Calculated properties

According to HSE03, indium vanadate (InVO₄) in No. 63 has a calculated band gap of 4.4 eV. At the PBE level, the (110) surface of CNZr₂ in No. 123 (film thickness 7.0 Å) shows a nearest-neighbor distance averaged over all atoms of 2.271 Å, a film thickness measured between the outermost atomic centers of 4.742 Å and a shortest interatomic contact of 2.198 Å. According to PBEsol, AlAs₂Ga₂P in No. 156 (remark: doubtful) has a static dielectric constant κ of 14. At the HSE03 level, the (001) surface of PbCl2-type thorium disulfide (film thickness 17.1 Å) shows an EA of 3.5 eV. At the revPBE level, the (111) surface of CaCd₃ in No. 221 (film thickness 13.2 Å) shows a surface energy of 0.5 J m⁻². According to PBEsol, the neutral aluminum vacancy (VAl) (site 1 of 2) in Al₂As₃Ga in No. 156 (biaxially strained by +1% in the (0001) plane ({111} in cubic notation), cell of 54 atoms, elemental reference states) (remark: doubtful) has a ΔE_f of 3.9 eV. According to HSE06, a 2D form of rhombohedral arsenic (1L nanosheet) has a calculated band gap of 2.2 eV. As measured, bulk As (amorphous) has a band gap of 1.18 eV (300 K). According to PBEsol, a slab cut parallel to the (110) plane of ordered Sc₀.₅In₀.₅N (approximately 9 Å thick, {100} in cubic notation, with aluminum replacing the outermost scandium) has a nearest-neighbor distance averaged over all atoms of 2.158 Å, a thickness d from the bottommost to the topmost atom of 6.940 Å and a substituent–host NN distance in the slab of 1.936 Å. At the r2SCAN level, a neutral Ti vacancy in BaSrTi2O6 in Pm (30-atom cell) shows a M_tot per cell of 4 μB and a maximum spin magnetic moment on a single atom of 0.668 μB. According to HSE06, Hf substituting for Sc in ScAlO3 perovskite in Pnma (25% Hf) has a calculated largest eigenvalue gap in the neighborhood of the Fermi level of 6.145 eV and a calculated gap between the highest occupied and lowest unoccupied levels of 0.000 eV. At the LDA level, WTi3O8 in Cmmm shows a maximum spin magnetic moment on a single atom of 0.000 μB. According to PBEsol, the (100) surface of C₃Ta₂Ti in No. 12 (film thickness 6.6 Å) has an average DOS within approximately ±0.2 eV of the Fermi level of 0.235 states/eV per atom. At the PBE level, the (001) surface of NbW in No. 11 (film thickness 5.3 Å) shows a calculated band gap of 0.0 eV. According to PET-OMAD-S (machine-learned potential), the (100) surface of BiCuOSe in No. 129 (film thickness 4.0 Å) has a surface energy of 0.5 J m⁻². According to PBEsol, the (0001) surface of W4Mo in R-3m (4.5 Å film) has a vacuum work function of 4.0 eV. According to PBEsol, the (110) surface of rock-salt SrSe in Fm-3m (15.4 Å film) has a calculated minimum vertical band gap of 1.755 eV. In the lab, bulk SrSe (NaCl type, Fm-3m) shows a smallest direct gap of 4.47 eV (single crystal, 2 K, direct gap at X point). According to PBE, phosphorus replacing sulfur (PS) in gold(I) sulfide (Au₂S) in No. 224 (1 of 8 replaced) has a cell length a of 5.332 Å, a mean distance between the dopant and its 4 nearest neighbours of 2.285 Å and a change in average atomic volume of 0.407 %. At the PBE level, tin replacing arsenic (SnAs) in w-boron arsenide (biaxial ε_∥ = -2% on (0001), doping level 1/18) shows a cell length a of 3.321 Å, a c of 5.671 Å, a mean distance between the dopant and its 4 nearest neighbours of 2.202 Å and a change in average atomic volume of 0.844 %. According to PBEsol, D0a NbNi₃ has a cell length a of 4.195 Å, a cell length b of 5.046 Å, a c of 4.495 Å, a D_calc of 9.388 g/cm3, a nearest-neighbor distance averaged over all atoms of 2.498 Å and a shortest interatomic contact of 2.488 Å. Experimentally, it has a = 4.25, b = 5.11, c = 4.54 Å (diffraction, on the paper's own axes). At the LDA level, AgCl₆InK₂ in No. 225 shows a calculated band gap of 0.6 eV. According to LDA, cubic barium titanate in No. 221 has a V/N of 12 Å³ per atom. When it is measured, the volume is 12.87 Å³/atom (diffraction). According to r2SCAN+D3(BJ), InGa3P2Sb2 in Fmm2 has a calculated band gap of 0.2 eV. According to HSE06, the (112̄0) surface of CdPb₃S₄ in No. 166 (film thickness 8.2 Å) has an EA of 3.1 eV. At the PBEsol level, the (100) surface of diplatinum silicide (Pt₂Si) in No. 139 (film thickness 7.9 Å) shows a nearest-neighbor distance averaged over all atoms of 2.432 Å, a film thickness measured between the outermost atomic centers of 5.984 Å and a shortest interatomic contact of 2.409 Å.